First-principles data

Within PBEsol, CaTi2O4-type MgAl2O4 (remark: without LO-TO splitting) is found to have a highest-frequency Γ mode without LO–TO splitting of 786 cm-1. Experimentally, MgAl2O4 (cubic spinel, Fd-3m) has a highest zone-centre phonon of 782 cm⁻¹ (single crystal, Raman spectroscopy).

Within r2SCAN, Cu2CdGeTe4 in I-42m (-0.8% uniaxial strain along [001]) (remark: without LO-TO splitting) is found to have a highest-frequency Γ mode without LO–TO splitting of 223 cm-1.

CrNi2Ag in P4/mmm (at 10 GPa) was studied in HSE06 (remark: without LO-TO splitting), where its highest-frequency Γ mode without LO–TO splitting equals 319 cm-1.

Zr3N4 in R-3m (+1.6% biaxial strain in the (0001) plane) was studied in evGW0@r2SCAN, where its computed band-gap energy equals 1.6 eV. In the lab, unstrained Zr3N4 (phase not stated) shows a band gap of 2.2 eV (approximate value).

Within vdW-DF2, SiBr4 in I-42m (remark: without LO-TO splitting) is found to have a highest-frequency Γ mode without LO–TO splitting of 418 cm-1.

ordered In0.25Al0.75P0.25As0.75 in P3m1 was studied in r2SCAN, where its E_form equals -0.6 eV atom⁻¹.

BaZrF6 in Fm-3m was studied in PBEsol (remark: doubtful: two programs disagree under PBEsol), where its electron effective mass m* equals 2.69 m_e.

rutile SnO2 in P42/mnm (-1.5% uniaxial strain along [110]) was studied in rigid-ion Morse (force field), where its atomic volume equals 12 Å³/atom. In the lab, unstrained SnO2 (P42/mnm) shows a volume of 11.97 Å³/atom (diffraction).

Na3Ca3AsSb2 in P-62m was studied in PBEsol, where its atomic volume equals 27 Å³/atom.

Within HSE06, BeZn3S2Se2 in Cmm2 (-1% biaxial strain in the (001) plane) is found to have a computed direct gap Eg,dir of 3.283 eV.

Within r2SCAN, Nb3W5 in P4/mmm is found to have a N(E) within ~0.2 eV of EF of 0.464 states/eV per atom.

Within r2SCAN, Hf2TaAlC4 in Pmmm is found to have a N(E) within ~0.2 eV of EF of 0.113 states/eV per atom.

SrMgAsCl in R3m was studied in PET-OMat-S (machine-learned potential) (remark: without LO-TO splitting), where its highest-frequency Γ mode without LO–TO splitting equals 263 cm-1.

TlInCd2F4Cl2 in I4mm was studied in PBEsol, where its lowest optical-branch frequency at the BZ center (negative for an imaginary mode) equals 45.69 cm-1, its mean clamped-ion dielectric constant equals 3.774 and its static refractive index n(0) averaged over directions equals 1.943.

Ag3Cd2BiO6 in C2/m (-1% biaxial strain in the (010) plane) was studied in HSE06 (remark: doubtful), where its computed band-gap energy equals 0.9 eV.

Co2NiCdN in P4/mmm (on the lattice of Co2NiZnN) was studied in LDA, where its N(E) within ~0.2 eV of EF equals 1.027 states/eV per atom, its spin polarization near the Fermi level equals -6.65 % and its largest on-site spin moment equals 0.501 μB.

hcp Co was studied in r2SCAN, where its net magnetization equals 1.7 μ_B/atom. Experimentally, Co (P63/mmc) has a saturation moment per atom of 1.7 μB (bulk).

Within PET-OMat-S (machine-learned potential), InGaS2Te in Cc is found to have a bulk modulus of 20 GPa.

ordered Mg0.5Cd0.5Sc4Zr in I4/mmm (-0.8% biaxial strain in the (110) plane) was studied in HSE06, where its atomic volume equals 24 Å³/atom.

Within MS1, CaCdOSe in P63mc is found to have an atomic volume of 21 Å³/atom.

Sr2RuBO6 in Fm-3m was studied in HSE12s (remark: not the ground state), where its net magnetization equals 0.3 μ_B/atom.

Within HSE06, TlBiTe2 in R3m is found to have a computed band-gap energy of 0.9 eV.

ordered GaP0.875As0.125 in R3m was studied in r2SCAN+D4 (remark: doubtful: it includes the strain energy of another functional's geometry), where its E_form equals -0.5 eV atom⁻¹.

Within LDA+SOC, Sr2MgAu in Amm2 is found to have a N(E) within ~0.2 eV of EF of 0.633 states/eV per atom and an average band velocity magnitude at EF of 4.060 10⁵ m/s.